First-principles data

Crystal & Symmetry & System & Method & Remark & Computed bandgap [eV] & experiment \\
\hline
ordered Hf0.25Zr0.5Ti0.25O2 & C222, orthorhombic & +3.6% biaxial strain in the (001) plane & HSEsol & - & 4.55 & - \\
MoReP2Br2 & P-6m2, hexagonal & - & PBE+D3(BJ) & - & 0.00 & - \\
ordered In0.5Al0.5P & F-43m, cubic & - & PBE+D3(BJ) & - & 1.26 & In0.5Al0.5P (zincblende random alloy, F-43m): smallest direct gap = 2.6 eV (film, low-temperature optical absorption) \\
ordered InTa0.5Nb0.5P2I2 & - & atomically thin sheet, on the lattice of In2TaNbP4Br4 & HSE06@PBE & - & 0.72 & - \\
indium(I) iodide & Fm-3m, cubic & - & GGA-PBEsol & - & 0.81 & - \\
BiSbS3 & C2/m, monoclinic & - & LDA & doubtful: the gap is so narrow that the bands may be crossed or inverted & 0.14 & - \\
TaWGe2Si2 & Cm, monoclinic & - & rSCAN & - & 0.00 & - \\
vanadium niobium tantalum oxide VNb2TaO8 & Cmm2, orthorhombic & - & SCAN & - & 0.00 & - \\